DFT results

PtLiAgSb (space group F-43m) was studied in AM05, where its cell volume per atom equals 16.6 Å³/atom. Within HSE06 hybrid DFT, BaMn2Bi2 (space group I4/mmm) (at 0.5 GPa) is found to have a cell volume per atom of 30.3 Å³/atom. Within DFT (PBEsol), LaGa6Pd (space group P4/mmm) is found to have a cell volume per atom of 18.6 Å³/atom. Within r2SCAN+D3(BJ), Sr4CaO5 (space group I4/m) is found to have a cell volume per atom of 16.3 Å³/atom. FrLiMgTeSe (space group C2221) was studied in DFT (PBEsol), where its cell volume per atom equals 30.7 Å³/atom. Within optB88-vdW, Sc2Zr2FeRuCo2 (space group I4mm) (+2.4% biaxial strain in the (001) plane) is found to have a cell volume per atom of 16.4 Å³/atom. In the lab, unstrained TiSi2 (Fddd) shows a volume of 14.14 Å³/atom (diffraction). C49 TiSi2 (space group Cmcm) (+2% biaxial strain in the (100) plane) was studied in r2SCAN meta-GGA, where its cell volume per atom equals 14.6 Å³/atom. Within PET-MAD-S 1.6 (machine-learned potential), BaPdTe (space group P-6m2) is found to have a cell volume per atom of 29.5 Å³/atom. Within HSE06+D3(BJ), AlGa3TeSe2S (space group Pm) is found to have a cell volume per atom of 24.5 Å³/atom. Within DFT (PBEsol), ZrCu2Ga (space group Fm-3m) (-1.5% uniaxial strain along [111]) is found to have a cell volume per atom of 14.4 Å³/atom. Ba2Zn4BiP3 (space group C222) was studied in HSEsol, where its cell volume per atom equals 21.8 Å³/atom. Mg3HfZr2N6 (space group C2/m) was studied in DFT (PBEsol), where its cell volume per atom equals 11.2 Å³/atom. Within optB88-vdW, Cd2SnGeP4 (space group I-4) is found to have a cell volume per atom of 25.1 Å³/atom. MoB4 (space group P63/mmc) was studied in HISS+SOC, where its cell volume per atom equals 8.0 Å³/atom. Within r2SCAN+SOC, Ge4Se3Te (space group Cmmm) is found to have a cell volume per atom of 23.3 Å³/atom. Within HSE06 hybrid DFT, CuVO3 (space group Cmcm) is found to have a cell volume per atom of 14.2 Å³/atom. Within BLYP, ZrTaVSi6 (space group P2) is found to have a cell volume per atom of 15.6 Å³/atom. Within r2SCAN+D3(BJ), SiCl4 (space group C2/c) (at 3 GPa) is found to have a cell volume per atom of 22.8 Å³/atom. Ga6N2P3As (space group P3m1) (+3% biaxial strain in the (0001) plane) was studied in HSE06 hybrid DFT, where its cell volume per atom equals 18.5 Å³/atom. KYSe2 (space group R3m) was studied in PET-OMAD-S (machine-learned potential), where its cell volume per atom equals 28.3 Å³/atom. Within HSE06 hybrid DFT, RbSnP (space group R3m) is found to have a cell volume per atom of 31.4 Å³/atom. Ca6AgAuIn4 (space group I4/mmm) was studied in HSE06 hybrid DFT, where its cell volume per atom equals 27.6 Å³/atom. Within r2SCAN meta-GGA, Sn5Ge4Si (space group Imm2) (at 6 GPa) is found to have a cell volume per atom of 26.0 Å³/atom. Within DFT-LDA, Ba2OPo (space group P4/nmm) is found to have a cell volume per atom of 30.8 Å³/atom. BaMgAl (space group I4/mmm) was studied in AM05, where its cell volume per atom equals 31.1 Å³/atom. Experimentally, Cu3Sn (Cmcm) has a volume of 14.29 Å³/atom (293 K, diffraction). Cu3Sn (space group P63/mmc) was studied in HISS, where its cell volume per atom equals 14.3 Å³/atom. V2MoCr (space group Fm-3m) was studied in r2SCAN-L, where its cell volume per atom equals 13.4 Å³/atom. Within HISS+SOC, CdPbSSe (space group P-6m2) is found to have a cell volume per atom of 24.5 Å³/atom. CdLiVO4 (space group Cmcm) (at 5 GPa) was studied in DFT (PBEsol), where its cell volume per atom equals 11.6 Å³/atom. Experiment gives unstrained ScVO4 (I41/amd) a volume of 11.79 Å³/atom (296 K, diffraction). Within vdW-DF2, scheelite ScVO4 (-0.75% biaxial strain in the (001) plane) is found to have a cell volume per atom of 11.1 Å³/atom. Within r2SCAN meta-GGA, zinc-blende GaSb (space group F-43m) (+2.4% biaxial strain in the (111) plane) is found to have a cell volume per atom of 29.9 Å³/atom. SrZnSn3 (space group I4mm) was studied in rev-vdW-DF2, where its cell volume per atom equals 29.0 Å³/atom.